First-principles data

SSeSr6Te4 (space group C2/m) by PBEsol -> V/N 33 Å^3/atom
BeCdSeTe3Zn2 (space group Pm) by HSE12 -> V/N 27 Å^3/atom
Ti-Pt-Ni compound TiPtNi2 (space group P4/mmm) by r2SCAN -> V/N 13 Å^3/atom
mercury indium telluride (HgIn2Te4) (space group P-42m) by r2SCAN -> V/N 36 Å^3/atom [observed: HgIn2Te4 (I-4): volume 33.81 Å³/atom (diffraction)]
lithium zirconium selenide (LiZrSe2) (space group P-3m1), [0001] axis strained uniaxially by -1.5% by HSEsol -> V/N 19 Å^3/atom
AlAs3Ga3P (space group R3m), (11-20) biaxial strain, ε = -2.4% by r2SCAN -> V/N 21 Å^3/atom
CdScAu2Si2 (space group P-6m2) by PBEsol -> V/N 18 Å^3/atom
KLaS2 (space group R-3m), -1.5% uniaxial strain along [1-100] by HSE06 -> V/N 29 Å^3/atom [observed: unstrained KLaS2 (R-3m): volume 28.79 Å³/atom (300 K, diffraction)]
PdSe5 (space group P2/m) by PBEsol -> V/N 21 Å^3/atom
W-Ag-Cu-Al compound W2Ag2CuAl3 (space group P4mm) by HSE06 -> V/N 15 Å^3/atom
CuLuNO (space group P4/mmm) by HSE06 -> V/N 12 Å^3/atom
Ga2Al2As3Sb (space group C2), -3% biaxial strain in the (001) plane by rev-vdW-DF2 -> V/N 24 Å^3/atom
magnesium lead tin telluride (MgPb3Sn2Te6) (space group C2/m), 4 GPa by PET-OMat-S (machine-learned potential) -> V/N 30 Å^3/atom
titanium tin sulfide (TiSnS4) (space group P3m1), (0001) biaxial strain, ε = -1% by rVV10 -> V/N 22 Å^3/atom
ordered GaSb0.5P0.5 (space group P-4m2) by PBEsol -> V/N 24 Å^3/atom
Ti2CuAg3 (space group P-6m2) by optB88-vdW -> V/N 16 Å^3/atom